formula & symmetry & case & functional & remark & result & measured \\
\hline
Si$_{2}$CSn & Fmm2, #42 & +3% (010) biaxial strain, out-of-plane dimension fixed & DFT (r2SCAN) & - & avg. NN distance r$_{NN}$ 2.025 angstrom; shortest Sn–X distance (X in the first shell) 2.289 angstrom; maximum first-shell Sn–neighbour separation r$_{max}$ 2.289 angstrom & - \\
scheelite-type AgTcO4 & I41/a & - & DFT (PBEsol) & doubtful: the pseudopotential, basis or grid may have caused an error & avg. NN distance r$_{NN}$ 1.844 angstrom; unit-cell parameter a 5.258 angstrom; average nearest-neighbor distance at the 4-coordinate Tc site 1.726 angstrom & a = 5.303, c = 11.81 Å (100 K, diffraction) \\
LaCoNiP2 & I-4m2 & +2% biaxial strain in the (001) plane, other dimensions held & DFT (r2SCAN) & - & avg. NN distance r$_{NN}$ 2.446 angstrom; shortest La–X distance (X in the first shell) 3.191 angstrom; maximum first-shell La–neighbour separation r$_{max}$ 3.393 angstrom & - \\
Mg$_{3}$BN$_{3}$ & P4/mmm, #123 & under +2.4% shear between [110] and [001] & DFT (r2SCAN) & - & avg. NN distance r$_{NN}$ 1.750 angstrom; shortest N–X distance (X in the first shell) 1.341 angstrom; maximum first-shell N–neighbour separation r$_{max}$ 2.176 angstrom & - \\
W$_{2}$TiMoSe$_{8}$ & Pmm2, #25 & under +2.25% shear between [010] and [100] & r2SCAN+rVV10 & - & avg. NN distance r$_{NN}$ 2.529 angstrom; shortest Ti–X distance (X in the first shell) 2.518 angstrom; maximum first-shell Ti–neighbour separation r$_{max}$ 2.609 angstrom & - \\
zinc-blende AlAs & F$\bar{4}$3m, #216 & +1.5% (110) biaxial strain, out-of-plane dimension fixed & DFT (r2SCAN) & - & avg. NN distance r$_{NN}$ 2.477 angstrom; shortest Al–X distance (X in the first shell) 2.477 angstrom; maximum first-shell Al–neighbour separation r$_{max}$ 2.489 angstrom & - \\
In3Al2P2As3 & Imm2 & +4.5% shear strain between [100] and [001] & hybrid DFT (HSE06) & - & avg. NN distance r$_{NN}$ 2.500 angstrom; shortest P–X distance (X in the first shell) 2.397 angstrom; maximum first-shell P–neighbour separation r$_{max}$ 2.568 angstrom & - \\
cubic CdS & F$\bar{4}$3m, #216 & under +6.75% shear between [001] and [110] & DFT (r2SCAN) & - & avg. NN distance r$_{NN}$ 2.539 angstrom; shortest Cd–X distance (X in the first shell) 2.539 angstrom; maximum first-shell Cd–neighbour separation r$_{max}$ 2.557 angstrom & - \\